{"formula": "Cd5S3Te2", "sg": "Imm2", "case": "(100) surface, 8.6 Å film", "xc": "DFT-PBEsol", "calculated Eg (direct) [eV]": 1.574}
{"formula": "PtS₂", "sg": "Fd-3m", "xc": "DFT-HSE06", "calculated Eg (direct) [eV]": 2.210}
{"formula": "Al₂MoO₆(001)", "sg": "P4₂/mnm", "case": "slab thickness = 4.3 Å", "xc": "DFT-HSE06", "calculated Eg (direct) [eV]": 3.406}
{"formula": "Pt2Se3Te", "sg": "C2/m", "case": "sheet, 1 layer", "xc": "rVV10", "calculated Eg (direct) [eV]": 0.822}
{"formula": "SnSiGe2", "sg": "Pmc21", "case": "(010) surface, 14.2 Å film, hydrogen-capped", "xc": "DFT-PBEsol", "calculated Eg (direct) [eV]": 0.319}
{"formula": "RbAuC₂(110)", "sg": "P4/mmm", "case": "slab thickness = 6.3 Å", "xc": "DFT-HSE06", "calculated Eg (direct) [eV]": 3.321}
{"formula": "RbVO₃(010)", "sg": "Pbcm", "case": "slab thickness = 17.0 Å", "xc": "DFT-HSE06", "calculated Eg (direct) [eV]": 4.442, "observed": "bulk RbVO3 (Pbcm): band gap 3.1 eV (powder, 295 K, diffuse reflectance)"}
{"formula": "Ga₃PAs₂(010)", "sg": "Cc", "case": "slab thickness = 17.8 Å", "xc": "DFT-PBEsol", "calculated Eg (direct) [eV]": 1.000}
{"formula": "MgCdZn₃Te₅(010)", "sg": "Cm", "case": "slab thickness = 4.4 Å", "xc": "WC", "calculated Eg (direct) [eV]": 2.656}
{"formula": "HfSn₂SiO₈(010)", "sg": "Immm", "case": "slab thickness = 9.8 Å", "xc": "DFT-HSE06", "calculated Eg (direct) [eV]": 2.689}
{"formula": "MgCd3SSe3", "sg": "Cm", "case": "(010) surface, 8.5 Å film", "xc": "DFT-PBEsol", "calculated Eg (direct) [eV]": 1.884}
{"formula": "Cd₂Zn₂S₃Se(11-20)", "sg": "R3m", "case": "slab thickness = 8.0 Å", "xc": "DFT (LDA)", "calculated Eg (direct) [eV]": 1.913}
{"formula": "Cs₂HgClBr₃(100)", "sg": "Immm", "case": "slab thickness = 8.2 Å", "xc": "DFT-HSE06", "calculated Eg (direct) [eV]": 3.120}
{"formula": "Mo2S3Se", "sg": "Pmc21", "xc": "N12-SX", "calculated Eg (direct) [eV]": 2.036}
{"formula": "CsBH4", "case": "(001) film, about 14 Å thick (on the ordered crystal's own axes)", "xc": "HISS", "calculated Eg (direct) [eV]": 7.253}
{"formula": "CuBiO₃", "case": "film with its surfaces parallel to the (001) planes, ca. 13 Å thick, in the ordered crystal's own setting, outermost Bi sites occupied by Sb", "xc": "DFT-r2SCAN", "calculated Eg (direct) [eV]": 0.662}